DFT results

formula; symmetry; system; theory; average volume per atom [Å³ per atom]; measured
Sc6Mn3AlGa2C3; C2/m, No. 12; -; r2SCAN; 15.2; -
BeHg3S4; P-43m, No. 215; -; PET-OMat-S (machine-learned potential); 23.1; -
Co4PtPd4; I4/mmm, No. 139; -; MACE-MPA-0 (machine-learned potential); 13.6; -
TaTiCo2; P4/mmm; -3% uniaxial strain along [001]; PBEsol; 13.2; -
CaOs4Sb12 skutterudite; -; -; PET-OMat-S (machine-learned potential); 24.7; -
ZnS (zinc(II) sulfide); P63mc, No. 186; at 2.5 GPa; PBEsol; 18.7; ZnS (4-layer polytype, P63mc) at ambient pressure: volume = 19.81 Å³/atom (diffraction)
Nb5Ir7; Pmm2; -; PET-OMat-S (machine-learned potential); 15.9; -
TiNbSb; P4/nmm; -; r2SCAN; 18.7; -
YScNb3C4; Cm, No. 8; (001) biaxial strain, ε = -2.4%; PBEsol; 12.8; -
Co3Ga2In2; R-3m, No. 166; (10-10) biaxial strain, ε = -1.5%; PBEsol; 14.4; -
Ti2Ag5; I4/mmm, No. 139; -; PBEsol; 16.6; -
Mg6S5Te; C2, No. 5; -; r2SCAN; 24.3; -
half-Heusler TiPtGe; F-43m; +0.75% uniaxial strain along [110]; PBEsol; 17.4; -
C22H16N2; P21/c, No. 14; -; r²SCAN+D3(BJ); 9.8; volume = 10.29 Å³/atom (120 K, diffraction)
SrLa2PbO6; R-3, No. 148; -; HSE06; 16.6; -
Co6BSnPb; F-43m; -; PBEsol; 11.8; -
ZnSnAsP; I212121, No. 24; +1.2% [100] uniaxial strain; PET-MAD-S 1.6+D3(BJ) (machine-learned potential); 23.6; -
Na5CuO2Te; P4/mmm, No. 123; -; r2SCAN; 20.3; -
Ca2Au2AsSb; P3m1, No. 156; -; MACE-MPA-0 (machine-learned potential); 24.2; -
BaSrHfS4; Cmmm, No. 65; -; PET-MAD-S 1.6 (machine-learned potential); 26.7; -
normal spinel magnesium orthostannate; -; -; MACE-MPA-0 (machine-learned potential); 11.6; -
FeCoMn; Pnma, No. 62; -1% [010] uniaxial strain; MACE-MPA-0 (machine-learned potential); 10.7; -
Ru2BiO6; P-31m, No. 162; -; SevenNet-0 (machine-learned potential); 12.9; -
In8AlGaAs10; Cm, No. 8; +1% [010] uniaxial strain; PBEsol; 27.2; -